Computed values

hexagonal BeAl [P-6m2] / r2SCAN meta-GGA / density of states within about 0.2 eV of the Fermi level 0.369 states/eV per atom / mean Fermi velocity 12.14 10⁵ m/s
SrPbTi2O6 [P4/mmm], -1% biaxial strain in the (001) plane / vdW-DF-cx (remark: doubtful) / hole mass (harmonic mean over directions) 1.408 m_e
cubic cadmium chloride (CdCl<sub>2</sub>) [Fm-3m] / PBE+D3(BJ) / energy relative to the R-3m structure 197.2 meV/atom
orthorhombic ordered Zr<sub>0.75</sub>Hf<sub>0.25</sub>O<sub>2</sub> [Pmm2] / GGA-PBEsol / electron effective mass 0.78 m_e
trigonal PtHgIn [P3m1], -2.4% biaxial strain in the (0001) plane / r2SCAN meta-GGA / lattice constant a 4.460 Å / lattice constant c 11.40 Å / density 12.95 g/cm³ / mean distance to the nearest neighbour 2.746 Å / shortest distance from Hg to its first shell of neighbours 2.747 Å / longest distance from Hg to its first shell of neighbours 3.297 Å
In3Al3PAs5 [P3m1], -3% biaxial strain in the (0001) plane / PET-OMAD-S (machine-learned potential) / volume 24.0 Å³/atom
BiSbS<sub>3</sub>, 2D sheet / HSE06@PBE (remark: doubtful) / electron affinity 4.96 eV
trigonal Fe<sub>2</sub>N<sub>3</sub> [P-3m1] / r2SCAN meta-GGA / density of states within about 0.2 eV of the Fermi level 0.244 states/eV per atom / spin polarisation near the Fermi level 41.29 % / largest spin moment on one atom 2.508 μB
SiGe [P21/m], +2% biaxial strain in the (001) plane / MACE-MPA-0 (machine-learned potential) / lowest optical phonon at the zone centre (negative if imaginary) 90.58 cm⁻¹
orthorhombic ordered In<sub>2</sub>Sn<sub>0.5</sub>Si<sub>0.5</sub>O<sub>5</sub> [Amm2] / GGA-PBEsol / electron effective mass 0.22 m_e
Ga4TeSe2S [P3m1] / SevenNet-0+D3(BJ) (machine-learned potential) / elastic constant C44 7.35 GPa
tetragonal ordered Ba<sub>0.5</sub>Ca<sub>0.5</sub>TiO<sub>3</sub> [P4mm] / GGA-PBE / static dielectric constant 85.5
rhombohedral ordered In<sub>0.8</sub>Ga<sub>0.2</sub>As [R3m] / PET-MAD-S 1.6 (machine-learned potential) / volume 27.3 Å³/atom
tetragonal NaCuHfN<sub>2</sub> [P-4m2] / GGA-PBEsol / lowest optical phonon at the zone centre (negative if imaginary) 77.08 cm⁻¹
CdPbS2 [P4/mmm] / PET-MAD-S 1.6 (machine-learned potential) / volume 21.7 Å³/atom
rock-salt terbium nitride / GGA-PBE / volume 14.8 Å³/atom [experiment: volume = 15.01 Å³/atom (diffraction)]
dolomite-type MgCdC2O6 [R-3], -1.5% biaxial strain in the (0001) plane / PET-MAD-S 1.6 (machine-learned potential) / volume 10.2 Å³/atom [experiment: unstrained MgCdC2O6 (R-3): volume = 10.30 Å³/atom (diffraction)]
BaAuFeAs2 [F222] / GGA-PBE / volume 23.1 Å³/atom
orthorhombic FePtNi<sub>2</sub> [Pmmm] / MACE-MPA-0 (machine-learned potential) / volume 12.6 Å³/atom
HP3-silicon disulfide, -1.5% uniaxial strain along [100] / GGA-PBE (remark: without LO-TO splitting) / highest zone-center phonon 532 cm-1 [experiment: unstrained SiS2 (bulk chain structure of edge-sharing tetrahedra, Ibam): highest zone-centre phonon = 630 cm⁻¹ (Raman)]
Ge3Si3N8 [P-6], -1% biaxial strain in the (0001) plane / GGA-PBEsol / strain normal to the (0001) plane 0.447 %
SnTeO4 [Cmmm], at 10 GPa / PBE0@PBE / calculated band gap 2.13 eV
CuTiPSb [P3m1], at 2 GPa / SevenNet-l3i5 (machine-learned potential) / volume 17.1 Å³/atom
tetragonal SrTiN<sub>2</sub> [P4/nmm], at 5 GPa / GGA-PBEsol / hole mass (harmonic mean over directions) 0.319 m_e
Be4I5Br3 [P1], at 1 GPa / DFT-LDA / electron effective mass 0.43 m_e
hexagonal Zr<sub>3</sub>AlC<sub>2</sub> [P6<sub>3</sub>/mmc], on the lattice of Nb3AlC2 / GGA-PBE / mean distance to the nearest neighbour 2.301 Å / mean distance from the Zr site to its first shell of neighbours 2.222 Å
monoclinic Li<sub>3</sub>V<sub>3</sub>TiO<sub>8</sub> [P2<sub>1</sub>/c] / PBE+U / volume 10.2 Å³/atom
Pb2TiSnO6 [I4/m], at 8 GPa / GGA-PBEsol / lattice constant a 5.532 Å / lattice constant c 7.983 Å / density 9.202 g/cm³ / mean distance to the nearest neighbour 2.075 Å / mean distance from the Ti site to its 6 nearest neighbours 1.938 Å
rhombohedral CsScPBr [R3m] / GGA-PBE / electron effective mass 0.81 m_e
zinc telluride (ZnTe), at 4 GPa / HSE06@PBE / calculated band gap 2.33 eV [experiment: ZnTe (sphalerite, F-43m) at ambient pressure: band gap = 2.25 eV (at Γ)]
MoReS3Se [P3m1], +1.5% biaxial strain in the (0001) plane / PBE+D3(BJ) / lattice constant a 3.182 Å / lattice constant c 12.20 Å / density 7.098 g/cm³ / mean distance to the nearest neighbour 2.422 Å / shortest distance from Mo to its first shell of neighbours 2.408 Å / longest distance from Mo to its first shell of neighbours 2.411 Å
AgCuSn [I4mm], at 16 GPa / GGA-PBE / volume 16.0 Å³/atom